Within r2SCAN, Fe₂MnB₄ (Immm, No. 71) is found to have a net moment of 0.0 μB per atom.
Within r2SCAN+rVV10, MnRb₃Br₅ (Cmcm, No. 63) is found to have a volume of 33 Å³ per atom.
Within r2SCAN+U, NiCdF₄ (P-42₁m, No. 113) is found to have an energy of formation of -2.4 eV per atom.
sulvanite Cu3VS4 (P-43m) was studied in HSE06, on the structure from r2SCAN+rVV10, of the electrons alone, at long wavelengths, where its refractive index in HSE06 equals 2.474 and its birefringence in HSE06 equals 0.000.
CuSrRbC₄ (Pmm2, No. 25) was studied in HSE06, where its volume equals 20 Å³ per atom.
Within r2SCAN, Al₂Be₃Si₅C₈ (R3m, No. 160) is found to have a density of 3.03 g/cm³, an energy above competing phases of 49 meV/atom and a cohesive energy of 5.95 eV/atom.
Bi₂CdBa₂ (Ibam, No. 72) was studied in r2SCAN+rVV10, where its bulk modulus equals 32 GPa.
Within HSE06, Bi₂ZnK₂ (Ibam, No. 72) is found to have a theoretical least direct gap of 0.52 eV.
Within r2SCAN, Co₂H (P-3m1, No. 164) is found to have a largest atomic moment of 1.72 μB, a magnetisation of 1.69 T, a size of the spin polarisation at Fermi level of 64 % and a lead of parallel spins over the best other order of 94 meV per magnetic atom.
Within r2SCAN, Na₄Al₂Si₄O₁₄ (Fmm2, No. 42) is found to have an energy of formation of -2.7 eV per atom.
Bi₂Mg₂Sr (P-3m1, No. 164) was studied in r2SCAN, where its density equals 5.73 g/cm³ and its cohesive energy equals 2.72 eV/atom.
Within r2SCAN, NbRuNa₂O₆ (P2₁/c, No. 14) is found to have a volume of 11 Å³ per atom.
Hg₃OCl (R3, No. 146) was studied in the learned potential PET-MAD, at its own relaxed structure and not DFT's, where its volume, as a learned potential alone relaxes it equals 24.82 Å³ per atom, its formation energy, as a learned potential alone relaxes it equals -0.375 eV per atom and its energy above rivals, as a learned potential alone relaxes it equals 96 meV per atom.
Within r2SCAN, Ni₂CoV (Cmcm, No. 63) is found to have a net moment of 0.0 μB per atom.
BeLiN (Pnma, No. 62) was studied in an optimally tuned hybrid (PBE-based), where its theoretical excess of the least direct gap over the band gap, by the optimally tuned hybrid equals 0.12 eV, its tuned share of exact exchange at short range equals 27.5 % and its spread of the Wannier function that it's tuned on equals 1.37 Å².
FeBaAs (P4/nmm, No. 129) was studied in the learned potential PET-OMATPES, at its own relaxed structure and not DFT's, where its volume in a learned potential, at its own relaxed structure equals 24.82 Å³ per atom, its formation energy in a learned potential, at its own relaxed structures equals -0.559 eV per atom and its energy above rivals in a learned potential, at its own relaxed structures equals 340 meV per atom.
Co₄Fe₂TiSi (R-3m, No. 166) was studied in r2SCAN, where its largest atomic moment equals 3.06 μB, its magnetisation equals 1.44 T, its size of the spin polarisation at Fermi level equals 8 % and its lead of parallel spins over the best other order equals 53 meV per magnetic atom.
beta-Mn2V2O7 (C2/m) was studied in PBE, where its net moment equals 0.0 μB per atom.
Within PBE, orthorhombic perovskite CoNaF₃ is found to have a volume of 12 Å³ per atom. Experimentally, it has a volume of 11.83 Å³/atom (293 K, diffraction).
delta-caesium tin iodide was studied in HSE06, where its theoretical band gap equals 2.7 eV.
Within PBE, RhOs₃ (Pm-3m, No. 221) is found to have a density of 19.69 g/cm³, an energy above competing phases of 114 meV/atom, a cohesive energy of 7.63 eV/atom and a states at Fermi level of 0.61 per eV per atom.
Rb₃NiO₆ (P-1, No. 2) was studied in r2SCAN+U, where its density equals 3.45 g/cm³ and its energy above competing phases equals 33 meV/atom.
V₅Li₂F₁₂ (P-3, No. 147) was studied in r2SCAN+rVV10, where its volume equals 12 Å³ per atom.
Within r2SCAN, B2O3 (P61) is found to have a net moment of 0.0 μB per atom.
RhLaAs (I4₁md, No. 109) was studied in r2SCAN, where its density equals 7.96 g/cm³, its energy above competing phases equals -4 meV/atom, its cohesive energy equals 5.36 eV/atom and its states at Fermi level equals 0.51 per eV per atom.
KLi4Br5 (P21) (compare: mixture) was studied in RPBE, where its band gap in RPBE equals 4.80 eV.
Within r2SCAN, Sn (P6/mmm) is found to have a net moment of 0.0 μB per atom.
NaBaH3 (I4/mcm) was studied in G0W0@r2SCAN, where its theoretical excess of the least direct gap over the band gap by G0W0, before the exciton equals 0.00 eV.
Within PBE, MoGdO₄Cl (C2/m, No. 12) is found to have a density of 4.58 g/cm³, an energy above competing phases of -14 meV/atom and a cohesive energy of 5.94 eV/atom.
Al₃Zn₃Lu₄Eu₂ (I4/mmm, No. 139) was studied in r2SCAN, where its density equals 7.74 g/cm³, its energy above competing phases equals 34 meV/atom, its cohesive energy equals 3.42 eV/atom and its states at Fermi level equals 0.68 per eV per atom.
ErSF (P4/nmm) was studied in PBE, where its shear modulus equals 57 GPa and its Young's modulus equals 145 GPa.
K2Ni2CoF9 (Cmmm) was studied in r2SCAN+U, where its largest atomic moment equals 3.11 μB, its magnetisation equals 0.00 T and its lead of parallel spins over the best other order equals -114 meV per magnetic atom.